[HSEsol] CaPd3Bi (space group Imma): DOS near E_F (about ±0.4 eV) = 0.306 states/eV per atom
[OFR2] BaPdAgSb2 (space group P4/nmm): DOS near E_F (about ±0.4 eV) = 0.383 states/eV per atom
[DFT (PBEsol)] Sr8Sb5Te (space group I-4), Ba substituting for Sr (site 1 of 2), 1 in 16: DOS near E_F (about ±0.4 eV) = 0.552 states/eV per atom
[hybrid DFT (HSE06)] Co2AlGe (space group P4/mmm): DOS near E_F (about ±0.4 eV) = 0.237 states/eV per atom
[r2SCAN+rVV10] PdNi2Ag3In9 (space group P3m1), neutral Ni vacancy (next to 3 Ag and 8 In), 45-atom cell: DOS near E_F (about ±0.4 eV) = 0.293 states/eV per atom
[DFT (r2SCAN)] BPt2Rh4Sc2 (space group I4/mmm, #139), substitutional Cl on the B site, on 1 of 4 sublattice sites: DOS near E_F (about ±0.4 eV) = 0.596 states/eV per atom
[hybrid DFT (HSE06)] AgF6PdRb2 (space group I4/mmm, #139) (remark: doubtful: a missing or small moment may come from starting with too little spin, or none): DOS near E_F (about ±0.4 eV) = 0.216 states/eV per atom
[MS-PBEl] ordered Ta0.5Nb0.5N (space group P-3m1, #164), neutral N self-interstitial, simulation box of 36 atoms: DOS near E_F (about ±0.4 eV) = 0.323 states/eV per atom
[AM05] SrPt3Si2 (space group P63/mmc), neutral O interstitial, 36-atom cell (remark: doubtful): DOS near E_F (about ±0.4 eV) = 0.424 states/eV per atom
[DFT-LDA] Mg2Pd2Sc (space group P-3m1, #164), substitutional Cu on the Mg site, on 1 of 12 sublattice sites: DOS near E_F (about ±0.4 eV) = 0.533 states/eV per atom
[DFT (PBEsol)] Ag2Cu3 (space group P4/nmm, #129), substitutional Cd on the Ag site (13-fold site), on 1 of 16 sublattice sites: DOS near E_F (about ±0.4 eV) = 0.293 states/eV per atom
[optPBE-vdW] rock-salt TiC (space group Fm-3m), Ca substituting for Ti, 1 in 16: DOS near E_F (about ±0.4 eV) = 0.234 states/eV per atom
[r2SCAN+SOC] Ta2W3 (space group R-3m, #166), neutral vacancy on the W sublattice (next to 4 Ta and 4 W), simulation box of 35 atoms: DOS near E_F (about ±0.4 eV) = 0.555 states/eV per atom
[DFT (PBEsol)] L10 NiPt (space group P4/mmm, #123): DOS near E_F (about ±0.4 eV) = 1.511 states/eV per atom, degree of spin polarisation around E_F = -32.86 %, largest atomic spin magnetic moment = 0.684 μ_B; vs experiment: Ni0.5Pt0.5 (alloy, Fm-3m): ordered moment = 0.28 μB (for Ni, magnetic diffuse neutron scattering)
[optPBE-vdW] FeTa4Zn (space group P4/mcc, #124), neutral Fe-on-Zn antisite defect, simulation box of 24 atoms: DOS near E_F (about ±0.4 eV) = 1.079 states/eV per atom
[DFT (r2SCAN)] MoNb2Ta3 (space group Cmmm, #65): DOS near E_F (about ±0.4 eV) = 1.125 states/eV per atom, formation energy referenced to the Cmmm phases of Nb5Mo and Ta5Mo = -16.70 meV atom⁻¹